DFT results

## hexagonal CsMnF3 (P63/mmc)
PBE+U results
average volume per atom: 17.8 A^3/atom

## Pb2CGe (Cm), -2% equibiaxial strain in (100)
DFT (PBEsol) results
average volume per atom: 23.2 A^3/atom

## CaGaGeH (P3m1), +1% equibiaxial strain in (0001)
DFT (PBE) results
average volume per atom: 18.2 A^3/atom
measured: unstrained CaGaGeH (P3m1): volume = 17.90 Å³/atom (diffraction)

## Co2CuIn (P3m1)
DFT (PBE) results
average volume per atom: 14.3 A^3/atom

## titanium (Fm-3m)
DFT (PBEsol) results
average volume per atom: 16.6 A^3/atom
measured: Ti (P63/mmc): volume = 17.64 Å³/atom (diffraction)

## GeTaCSn (Pmm2)
optB88-vdW results
average volume per atom: 20.4 A^3/atom

## In2Ga2AlAs5 (R3m), +3% equibiaxial strain in (0001)
DFT (PBEsol) results
average volume per atom: 26.0 A^3/atom

## B2 PdAl (Pm-3m)
DFT (r2SCAN) results
average volume per atom: 14.2 A^3/atom

## TiCu (P-6m2), under 2.5 GPa pressure
revPBE results
average volume per atom: 14.6 A^3/atom
measured: TiCu (P4/mmm) at ambient pressure: volume = 14.08 Å³/atom (diffraction)

## K2Mg2PSb (P3m1)
DFT (PBE) results
average volume per atom: 35.6 A^3/atom

## polar orthorhombic hafnium(IV) oxide (Pca21)
DFT (PBE) results
average volume per atom: 11.3 A^3/atom
measured: HfO2 (P21/c): volume = 11.53 Å³/atom (diffraction)

## Ag2CuAl (P4/mmm)
DFT (PBEsol) results
average volume per atom: 14.8 A^3/atom

## MgZn4O5 (R3m)
MACE-MPA-0 (machine-learned potential) results
average volume per atom: 12.4 A^3/atom

## Ga3Al2As4Bi (R3m)
r²SCAN+D4 results
average volume per atom: 24.2 A^3/atom

## B32 NaIn
DFT (PBE) results
average volume per atom: 25.7 A^3/atom
measured: volume = 24.63 Å³/atom (diffraction)

## bcc molybdenum, starting from a body-centered cubic lattice
revTPSS results
average volume per atom: 15.6 A^3/atom
measured: volume = 15.57 Å³/atom (diffraction)